monoclinic Au1 I4 Tl1 (space group No. 12)
functional: GGA-PBEsol
volume: 38.4 A^3/atom

monoclinic ordered HgGeAs1.5P0.5 (space group No. 5)
functional: MACE-MPA-0 (machine-learned potential)
volume: 25.4 A^3/atom

cubic KMnCl3
functional: r²SCAN
volume: 25.0 A^3/atom

HfTiVSe6 (space group Cm)
functional: r²SCAN+D3(BJ)
volume: 22.4 A^3/atom

tetragonal Ag1 Au8 (space group No. 139)
functional: EAM (force field)
volume: 17.2 A^3/atom

monoclinic Nb2 Pd1 S6 (space group No. 12), external pressure of 2 GPa
functional: r²SCAN+D3(BJ)
volume: 18.4 A^3/atom

monoclinic Ba1 Mg2 O7 Si2 (space group No. 15), biaxial ε∥ = +4.5%, (001) plane
functional: r²SCAN
volume: 14.0 A^3/atom
measured: unstrained Ba1 Mg2 O7 Si2 (C2/c): volume 13.19 Å³/atom (diffraction)

rhombohedral Ba1 Cu1 Zn2 (space group No. 160)
functional: AM05
volume: 22.6 A^3/atom